compound	symmetry	case	theory	bulk modulus [GPa]	observed
fcc Pd	-	-	DFT-PBEsol	205	bulk modulus = 195 GPa
LiZnP	F-43m	external pressure of 6 GPa	PET-OMAD-S (machine-learned potential)	91	-
ordered Na0.75Li0.25Br	Pm-3m	-	PET-OMAD-S (machine-learned potential)	22	-
InB3N4	P-43m	-	DFT-r2SCAN	280	-
Li6BiSb	P4/mmm	periodic 1/1 multilayer	DFT-PBEsol	32	-
HfSiS	P4/nmm	-	PET-OMAD-S (machine-learned potential)	136	-
ordered Sc0.25Al0.75N	Cm	-	PET-OMAD-S (machine-learned potential)	175	-
wurtzite BP	P6_3mc	external pressure of 16 GPa	DFT (LDA)	233	BP (diamond-like, F-43m) at ambient pressure: bulk modulus = 174 GPa
TiNbC2	P4/mmm	-	PET-OMAD-S (machine-learned potential)	256	-
ScInN2	R-3m	-	vdW-DF2	145	-
Cd2ZnSeTe2	I-4m2	-	DFT-PBEsol	48	-
V2C	P-3m1	-	PET-OMAD-S (machine-learned potential)	218	-
Ir2RhPt	I4/mmm	-	DFT-PBEsol	340	-
Ti2RuAl5	P4/mmm	-	DFT-PBEsol	128	-
wurtzite CdTe	P63mc	-	optB88-vdW	39	CdTe (cubic, F-43m): bulk modulus = 42.4 GPa (298 K)
CoCuAl2	Fm-3m	-	DFT-r2SCAN	165	-
ZnCdTe2	P-4m2	-	PET-OMAD-S (machine-learned potential)	42	-
ordered Cd0.5Zn0.5S	P-4m2	-	DFT-PBEsol	70	-
CoCu2Al	P4/mmm	-	DFT-PBE	158	-
TiCu	P4/mmm	lattice parameters set to TiGa values	MACE-MPA-0 (machine-learned potential)	78	-
B2 RhAl	Pm-3m	-	PET-OMAD-S (machine-learned potential)	190	-
CsCl-type CsBr	Pm-3m	-	DFT-PBEsol	16	bulk modulus = 15.93 GPa (CsCl structure, 293 K, adiabatic, ultrasonic pulse)
rhombohedral Al4C3	-	external pressure of 5 GPa	DFT-PBEsol	185	Al4C3 (R-3m) at ambient pressure: bulk modulus = 233 GPa
BaMg2Sb2	P-3m1	on the lattice of BaMg2Bi2	DFT (LDA)	33	-
ordered Cs0.75K0.25Cl	Pm-3m	-	DFT-PBE	13	-
SrAlSiH	P3m1	-	DFT-PBEsol	55	-
hexagonal Li3P	-	(11-20)-plane biaxial strain: +0.5%	DFT-PBEsol	40	Li3P (hexagonal Na3As-type, P63/mmc): bulk modulus = 30 GPa (powder, 300 K, XRD pressure-volume data)
ordered Ta0.5Nb0.5C	P-3m1	-	MACE-MPA-0 (machine-learned potential)	326	-
hexagonal ZnTe	P6_3mc	-	DFT-PBEsol	50	ZnTe (cubic ZnS type, F-43m): bulk modulus = 51 GPa (mean cation polyhedral modulus, equals crystal's by symmetry)
dolomite CaMgC2O6	-	external pressure of 4 GPa	DFT-PBEsol	115	CaMgC2O6 (dolomite, R-3): bulk modulus = 94.1 GPa (single crystal, high-pressure single-crystal X-ray diffraction)
Ba2AlTaO6	Fm-3m	-	MACE-MPA-0 (machine-learned potential)	160	-
VFeBi	F-43m	-	PET-OMat-S (machine-learned potential)	144	-